Calculated properties

Task: estimate the DD-r2SCANH result for Li4Ti5O12 (C2/c).
Answer: theoretical widest DOS gap near the Fermi level E$_{F}$ 5.171 eV and theoretical E$_{gap}$ (HOMO-LUMO) 5.171 eV
In experiments on Li4Ti5O12 (alloy, Fd-3m), the band gap is 3.14 eV (film, 295 K, spectroscopic ellipsometry).

Task: estimate the optB88-vdW result for the Ti-Mo-Cu compound TiMoCu (P4/nmm).
Answer: density of states within about 0.4 eV of the Fermi energy 0.601 states/eV per atom

Task: estimate the HSE06 hybrid DFT result for the (100) surface plane of SrCuZnGe$_{2}$ (strontium copper zinc germanide) (P4/nmm) (6.4 Å film) (remark: doubtful).
Answer: density of states within about 0.2 eV of the Fermi energy 0.356 states/eV per atom

Q: What does vdW-DF-C09 give for an atomically thin sheet of palladium selenite (PdSeO$_{3}$)?
A: The ionisation energy is 4.75 eV.

Q: What does HSE06 hybrid DFT give for the calcium manganese chloride CaMnCl6 (C2, #5)?
A: The magnetization M is 0.38 μB/atom.

Q: What does r2SCAN+SOC give for the (10$\bar{1}$1) surface plane of Ca-Zn-Bi compound CaZn$_{2}$Bi$_{2}$ (P$\bar{3}$m1) (10.4 Å film)?
A: The ionisation energy is 3.59 eV.

Q: What does PBEsol+SOC give for N substituting for O in AmO2 (Fm-3m) (1 in 16)?
A: The total spin magnetic moment of the cell is 36.34 Bohr magnetons, the maximum spin magnetic moment on a single atom is 4.814 Bohr magnetons and the maximum absolute local orbital moment is 1.625 Bohr magnetons.

Task: estimate the BEEF-vdW result for the (110) surface plane of Ti-Au-Zn compound TiAuZn$_{2}$ (F$\bar{4}$3m) (4.4 Å film) (remark: doubtful: it includes the strain energy of another functional's geometry).
Answer: specific surface energy 1.01 J/m²

Task: estimate the DFT (PBEsol) result for Na$_{2}$AgAsS$_{4}$ (I$\bar{4}$) (remark: without LO-TO splitting).
Answer: highest Γ-point phonon frequency 391 cm^-1

Task: estimate the HISS result for the (010) surface plane of Pb$_{2}$HgS$_{2}$I$_{2}$ (C2/m) (11.1 Å film) (remark: doubtful: it includes the strain energy of another functional's geometry).
Answer: specific surface energy 0.21 J/m²

Q: What does HSE12 give for the (11$\bar{2}$0) surface plane of CeTi$_{2}$O$_{6}$ (cerium titanium oxide) (P$\bar{3}$1m) (7.6 Å film)?
A: The theoretical band gap E$_{g}$ is 4.05 eV.
Measurements on bulk CeTi2O6 (C2/m) find a band gap of 2.7 eV.

Task: estimate the HISS result for the (001) surface plane of Pd-Ni compound Pd$_{2}$Ni (Immm) (12.2 Å film) (remark: doubtful: it includes the strain energy of another functional's geometry).
Answer: specific surface energy 0.99 J/m²